Simulation summary

[DFT-r2SCAN] GaBNP [Pmn21]: theoretical minimum vertical band gap = 1.906 eV
[DFT (LDA)] SnS, sheet, +1.6% uniaxial strain along a shortest lattice vector (remark: doubtful: the k-points may have missed a band edge, or a crossing of bands): theoretical minimum vertical band gap = 1.252 eV
[DFT-HSE06] Rb4TiPtBr12 [P-3m1]: theoretical minimum vertical band gap = 2.446 eV
[r2SCANh] ordered Mg0.75Zn0.25O [R-3m], +1% uniaxial strain along [11-20]: theoretical minimum vertical band gap = 4.725 eV
[TPSS] Cd2SnZnO4 [Pm] (remark: doubtful: the gap is so narrow that the bands may be crossed or inverted): theoretical minimum vertical band gap = 0.865 eV
[GW (G0W0@PBE)] ordered In0.5Al0.5Sb [P-4m2], +2% biaxial strain in the (110) plane: theoretical minimum vertical band gap = 0.815 eV
[HSE06@PBE] K1 Nb1 S3 [R3m]: theoretical minimum vertical band gap = 2.536 eV
[HSE06@PBE] MgHgZn2S4 [P3m1], +2.4% biaxial strain in the (0001) plane, other dimensions held: theoretical minimum vertical band gap = 1.790 eV
[DFT-PBE] Al3 As2 In1 P2 [Pmm2], +3% biaxial strain in the (010) plane: theoretical minimum vertical band gap = 1.039 eV
[HSE06@PBE] H2 Li1 N1 [P-42_1m]: theoretical minimum vertical band gap = 5.355 eV
[BLYP] Ge1 Hf1 O8 Ti1 Zr1 [I-4]: theoretical minimum vertical band gap = 3.528 eV
[DFT (LDA)] Sr3ZrSn2O9 [Cmmm]: theoretical minimum vertical band gap = 2.858 eV
[DFT (LDA)] MgZn3S4 [P-43m], -0.5% biaxial strain in the (111) plane: theoretical minimum vertical band gap = 2.026 eV; vs observed: Zn0.75Mg0.25S (alloy, P63mc): band gap = 3.95 eV (film, 300 K, optical transmission)
[HSE06@PBE] ordered Al1.5Ga0.5O3 [R3]: theoretical minimum vertical band gap = 7.025 eV; vs observed: Al1.5Ga0.5O3 (alloy, R-3c): band gap = 7.88 eV (film, XPS energy-loss onset)
[DFT-HSE06] K2Sn2AsSb [P3m1] (remark: doubtful: the step to a band edge, which was taken from another method's bands, may not hold here): theoretical minimum vertical band gap = 0.507 eV
[HSE06@PBE] ordered Sn0.2Si0.8C [P3m1], +2% uniaxial strain along [0001]: theoretical minimum vertical band gap = 3.305 eV
[GLLB-SC] wurtzite silicon carbide, at 5 GPa: theoretical minimum vertical band gap = 5.516 eV; vs observed: SiC (3C, F-43m) at ambient pressure: smallest direct gap = 6.0 eV (298 K)
[HSE06@PBE] wurtzite SiGe [P63mc]: theoretical minimum vertical band gap = 0.965 eV
[DFT-r2SCAN] Hf1 O4 Sn1 [I4_1md]: theoretical minimum vertical band gap = 2.715 eV
[DFT-PBE] zinc-blende ZnS: theoretical minimum vertical band gap = 2.232 eV; vs observed: band gap = 3.66 eV (β)
[DFT-HSE06] TiSnPtSe6 [Cm] (remark: doubtful: the step to a band edge, which was taken from another method's bands, may not hold here): theoretical minimum vertical band gap = 0.824 eV
[PBE0] orthorhombic indium monosulfide: theoretical minimum vertical band gap = 2.956 eV; vs observed: smallest direct gap = 2.58 eV (orthorhombic, single crystal, 10 K, optical absorption)
[HSE06@PBE] KRbAu2O4 [Amm2], -1% biaxial strain in the (001) plane: theoretical minimum vertical band gap = 3.726 eV
[PBE+D3(BJ)] Hf3 S7 Se1 Zr1 [Cm], -2.4% uniaxial strain along [010]: theoretical minimum vertical band gap = 0.359 eV
[GLLB-SC] lead sulphide, freestanding sheet: theoretical minimum vertical band gap = 2.882 eV
[DFT (LDA)] Al7 In1 N4 P4 [Cm], +1% biaxial strain in the (010) plane: theoretical minimum vertical band gap = 0.247 eV
[revPBE] BiNbS2Se2, sheet: theoretical minimum vertical band gap = 0.619 eV
[DFT-r2SCAN] HfZr3O8 [Pmm2]: theoretical minimum vertical band gap = 4.787 eV
[DFT-HSE06] MoTeSe [R3m]: theoretical minimum vertical band gap = 1.915 eV
[PBEsol+D3(BJ)] MgZn5O6 [R3], +1.5% biaxial strain in the (10-10) plane: theoretical minimum vertical band gap = 1.132 eV
[DFT-HSE06] titania [P4_2/nmc], at 8 GPa: theoretical minimum vertical band gap = 4.016 eV; vs observed: TiO2 (anatase, I41/amd) at ambient pressure: smallest direct gap = 3.5 eV
[WC] Cl2 I1 K3 [P-6m2], at 4 GPa: theoretical minimum vertical band gap = 3.496 eV